First-principles data

Ca3Zn in Cmcm was studied in PBEsol with the coupling to phonons, where its Sommerfeld coefficient γ equals 12.68 mJ/(mol K²).
Within HSE06, Cs2TlSbCl6 in Fm-3m is found to have a formation energy of -1.47 eV/atom.
LuMg2S3 in C2/m was studied in r²SCAN, where its share of sunlight that a flat surface absorbs equals 66 % and its transmittance of daylight through a film 200 nm thick equals 6 %.
Within r2SCAN+rVV10, thallium(I) uranate in P-3m1 is found to have a density of 9.61 g/cm³, an energy above competing phases of 20 meV/atom and a cohesive energy of 5.42 eV/atom.
Within r²SCAN, Ca2Pd2Zn in Immm is found to have a formation energy of -0.70 eV/atom.
YPt2Ga2 in I4/mmm was studied in r²SCAN, where its magnetic moment equals 0.00 μB/atom.
Rb2TeS2 in Imm2 was studied in r2SCAN+rVV10, where its density equals 3.84 g/cm³, its energy above competing phases equals 31 meV/atom and its cohesive energy equals 3.03 eV/atom.
Na2ThP2 in P-3m1 was studied in r²SCAN, where its formation energy equals -1.05 eV/atom.
Within r²SCAN, MgTlSb in P-62m is found to have a magnetic moment of 0.00 μB/atom.
tribarium silicate in I4/mcm was studied in the Bethe-Salpeter equation (on r2SCAN's bands), where its total oscillator strength of the first bright exciton equals 0.24 per nm³, its height of the lowest singlet exciton above the lowest triplet equals 7.7 meV, its best-polarised oscillator strength of the first bright exciton equals 0.7 per nm³, its binding energy of the lowest singlet exciton by the Bethe-Salpeter equation equals 0.669 eV, its height of the first bright exciton above the lowest singlet equals 376 meV and its separation of the lowest singlet from the first that isn't dark equals 376 meV.
Within PBEsol with the coupling to phonons, Li2GeSi in P4/mmm is found to have a Sommerfeld coefficient γ of 4.16 mJ/(mol K²).
YThSbP in R3m was studied in PBEsol, at 300 K with vibrations, where its volume at 300 K with vibrations by PBEsol equals 26.58 Å³ per atom.
Rb2Hg3Sn2F12 in R-3 was studied in r2SCAN+rVV10 with independent particles and HSE06's gap, at long wavelengths, where its long-wave birefringence by independent particles equals 0.412 and its long-wave refractive index by independent particles equals 1.80.
Within r2SCAN+rVV10, RbYTe2 in P63/mmc (remark: without LO-TO splitting) is found to have a highest zone-center phonon of 195 cm-1.
Within a learned potential, harmonic, on a structure that the potential relaxed and DFT didn't, CaCu in Pm-3m is found to have a lowest optical phonon at Γ (negative if imaginary) by a learned potential of 165 cm⁻¹, a highest phonon at Γ without the LO shift by a learned potential of 165 cm⁻¹, a lowest phonon among the waves that double the cell (negative if imaginary) by a learned potential of 47 cm⁻¹, a most imaginary phonon (negative, or 0 if there is none) by a learned potential of 0 cm⁻¹, a top of the phonon spectrum by a learned potential of 214 cm⁻¹ and a mean phonon frequency by a learned potential of 122 cm⁻¹.
Within r2SCAN+rVV10, Bi2MgI2 in R-3m is found to have a formation energy of -0.68 eV/atom.
Cd2V2O7 in C2/m was studied in HSE06, where its calculated least direct gap equals 4.21 eV.
Ba3SrO4 in Pmmm was studied in r²SCAN, where its volume equals 20.3 Å³/atom.
Na2Cd11 in Pm-3 was studied in r²SCAN, where its magnetic moment equals 0.00 μB/atom.
Within r²SCAN, Nd3AgSnS7 in P63 (no spin) is found to have a formation energy of -1.65 eV/atom.
Experiment gives YVO4 (tetragonal, I41/amd) a size of the birefringence of 0.23 (single crystal, at 589 nm) and a refractive index of 2.1 (single crystal, average index). Within r2SCAN, of the electrons alone, at long wavelengths, scheelite-type yttrium vanadate is found to have a birefringence of 0.092 and a refractive index of 2.149.
Experimentally, NaSnAs (P63mc) has a band gap of 0.65 eV (powder, diffuse reflectance). Within GW (G0W0 from r2SCAN), NaSnAs in P63mc is found to have a calculated band gap of 1.00 eV.
Within r²SCAN, HfZr2Sb3 in Cmcm is found to have a volume of 23.5 Å³/atom.
K2(ClF4)(HF2) in C2/m was studied in HSE06, where its calculated least direct gap equals 6.09 eV, its density equals 2.17 g/cm³ and its energy above competing phases equals 5 meV/atom.
Within r²SCAN, SrSiN2 in R-3m is found to have a density-of-states mass of the electrons of 1.01 mₑ, an electron mass in the lightest direction of 0.41 mₑ, an electron mass in the heaviest direction of 0.42 mₑ, an electrons' distance to the next band at their edge of 3.14 eV, a density-of-states mass of the holes of 0.53 mₑ and a hole mass in the lightest direction of 0.24 mₑ.
Tl2Sr2O3 in R-3m was studied in r²SCAN, where its electronic permittivity equals 5.42, its lowest optical vibration at Γ equals 29 cm⁻¹ and its highest vibration at Γ, with the longitudinal shift equals 464 cm⁻¹.
Within PBEsol, Mg2ZnGa in Fm-3m (wavelength: 800, thickness: 10) is found to have a least plasma energy over polarisations of 9.06 eV, a ratio of the second-greatest to the greatest of the three principal plasma energies of 1, a reflectance at 800 nm of 94 %, a plasmonic quality −ε1/ε2 at 800 nm of 4.42, a lightness L* of 86 and a redness a* of 10.
RhPb2 in I4/mcm was studied in r2SCAN+rVV10, where its density equals 13.10 g/cm³, its energy above competing phases equals -4 meV/atom, its cohesive energy equals 4.10 eV/atom and its states at Fermi level equals 0.49 per eV per atom.
YIr2B2C in I4/mmm was studied in r²SCAN, where its magnetic moment equals 0.00 μB/atom.
Sr2AcN2Cl in P-3m1 was studied in r²SCAN, where its formation energy equals -1.55 eV/atom.
KLiCuF5 in Amm2 was studied in r²SCAN, where its calculated least direct gap equals 0.19 eV.
In experiments on Na2SO4 (Fddd), the formation enthalpy is -1391 kJ/mol (298 K). Within r²SCAN, disodium sulfate in C2 is found to have a formation energy of -1.90 eV/atom.